First-principles data

formula, symmetry, system, theory, remark, result, experimental value
BaGa2Mg3, No. 2, "neutral vacant Ba site, cell size N_atoms = 36", DFT-PBEsol, -, electronic density of states near the Fermi level (within about 0.4 eV) 0.513 states/eV per atom, -
AgSb4Sn5, No. 139, "(100) surface, d_slab = 6.0 Å", DFT-HSE06, doubtful: it includes the strain energy of another functional's geometry, surface energy γ 0.17 J/m², -
TiMo2NbTe4Se4, Pm, -, mBEEF, doubtful: it includes the strain energy of another functional's geometry, E_form -0.54 eV atom⁻¹, -
BaCd2Cs2O4, No. 12, "(010) surface, d_slab = 5.9 Å", SCAN+rVV10, doubtful: it includes the strain energy of another functional's geometry, surface energy γ 0.57 J/m², -
Ca3Zn2Si4, C2/m, "(010) surface, 8.2 Å film", r²SCAN+rVV10, -, surface energy γ 1.23 J/m², -
Ca2InZn7, No. 115, -, PET-MAD-S 1.6 (machine-learned potential), -, B0 56 GPa, -
Fe2Ge3Mn3, No. 69, -, rVV10, -, magnetocrystalline anisotropy energy (positive for an easy axis) 0.006 meV atom⁻¹; magnetocrystalline anisotropy energy density (positive for an easy axis) 0.080 MJ/m³; orbital magnetic moment of the most magnetic element 0.018 μ_B; enthalpy of mixing ΔH_mix from the Im-3m end members Mn5Ge3 and Fe5Ge3 -22.32 meV atom⁻¹; Hill-averaged Poisson ratio 0.282; isotropic aggregate VP 6.123 km s⁻¹, -
PrAsO4, I41/a, -, rMS-RPBEl, -, theoretical band-gap energy 0.00 eV, -
Ag4Cu3, I4mm, "(100) surface, 7.1 Å film", HISS, doubtful: it includes the strain energy of another functional's geometry, surface energy γ 1.07 J/m², -
CrMn3V4, No. 123, "(110) surface, d_slab = 6.0 Å", DFT-r2SCAN, doubtful, total magnetic moment per atom 0.41 Bohr magnetons per atom, -
Rb4IrO4, C2/m, "neutral O interstitial, 36-atom cell", SOGGA, "doubtful: the moment doesn't fit the electron count, so bands are partly filled on this k-mesh", theoretical largest energy gap near the Fermi level 0.366 eV; theoretical E_gap (HOMO-LUMO) 0.000 eV, -
AuInMg, No. 216, "(110) surface, d_slab = 11.4 Å", DFT-HSE06, -, theoretical band-gap energy 0.00 eV, -
CoNiZr2, No. 11, "Al at the Co position, 25% Al doping", BLYP, -, electronic density of states near the Fermi level (within about 0.4 eV) 0.825 states/eV per atom, -
Ca2Ir2GeSi, P4mm, "neutral Si vacancy, 24-atom cell, from the pure elements", DFT-HSE06, doubtful: it includes the strain energy of another functional's geometry, defect formation enthalpy ΔHf 3.33 eV, -
Mg3O8Sn2Zn, No. 44, "neutral vacant Sn site, cell size N_atoms = 28", DFT-HSE06, -, total spin magnetic moment of the cell 4 μ_B; maximum spin magnetic moment on a single atom 0.824 μ_B, -
PtTeY2, No. 160, "(11-20) surface, d_slab = 12.4 Å", DFT-HSE06, doubtful: it includes the strain energy of another functional's geometry, surface energy γ 0.99 J/m², -
CuNiTa, No. 187, "(11-20) surface, d_slab = 8.3 Å", WC, doubtful: it includes the strain energy of another functional's geometry, surface energy γ 2.91 J/m², -
NiPtTiZn, No. 119, "neutral Ti antisite on the Zn site, 32-site supercell, all Δμ = 0 relative to the elemental phases", r²SCAN+SOC, -, defect formation enthalpy ΔHf 0.46 eV, -
AgBa4Zn3, No. 25, "neutral vacant Ba site (next to 7 Zn), cell size N_atoms = 32", WC, -, electronic density of states near the Fermi level (within about 0.4 eV) 0.856 states/eV per atom, -
AlPtRuTi, No. 99, "(110) surface, d_slab = 8.9 Å", DFT-r2SCAN, -, surface energy γ 1.67 J/m², -
AuMg4Pd3, No. 166, "neutral vacant Mg site (14-fold site), cell size N_atoms = 32", DFT-PBEsol, -, electronic density of states near the Fermi level (within about 0.4 eV) 0.354 states/eV per atom, -
BGa2N3, No. 44, "(100) surface, d_slab = 5.9 Å", DFT-r2SCAN, -, electron affinity (EA) 3.34 eV, -
Co3Fe2Mn2, No. 139, "(101) surface, d_slab = 8.2 Å", DFT-PBEsol, doubtful, electronic density of states near the Fermi level (within about 0.2 eV) 1.268 states/eV per atom; spin polarization near EF -28.59 %; maximum spin magnetic moment on a single atom 3.441 μ_B, -
pašavaite (Pb2Pd3Te2), -, "Pt at the Pd position (9-fold site), 1 out of 12", AM05, -, electronic density of states near the Fermi level (within about 0.4 eV) 0.330 states/eV per atom, -
CuIn2Ni2, No. 164, "(10-10) surface, d_slab = 7.1 Å", DFT-HSE06, doubtful, electronic density of states near the Fermi level (within about 0.2 eV) 0.337 states/eV per atom, -
AsCs2Tl, No. 38, "(010) surface, d_slab = 8.4 Å", DFT-r2SCAN, -, E_vac − E_VBM 2.43 eV, -
Ag4GaZn8, No. 25, -, r²SCAN+SOC, -, electronic density of states near the Fermi level (within about 0.4 eV) 0.259 states/eV per atom, -
PtNi2Cu3, Cm, "neutral O interstitial, 36-atom cell", DFT-PBEsol, -, electronic density of states near the Fermi level (within about 0.4 eV) 1.062 states/eV per atom, -
Au2Ag, I41/amd, "neutral Au vacancy (next to 4 Ag and 8 Au), 24-atom cell, Ag-rich", SOGGA, doubtful: it includes the strain energy of another functional's geometry, defect formation enthalpy ΔHf 1.08 eV, -
CaSc4Zn5, P4/mmm, "(101) surface, 13.2 Å film", DFT-HSE06, -, electron work function 3.41 eV, -
CaF2 (calcium difluoride), No. 225, "(311) surface, d_slab = 11.4 Å", DFT-HSE06, -, ⟨dNN⟩ 2.242 Å; distance between the top and bottom atomic planes of the slab 10.58 Å; smallest interatomic separation 2.106 Å, -
CoTi, No. 62, -, DFT-PBEsol, -, E_form -0.39 eV atom⁻¹, "CoTi (Pm-3m): formation enthalpy = -82.6 kJ/mol (298 K, direct synthesis calorimetry)"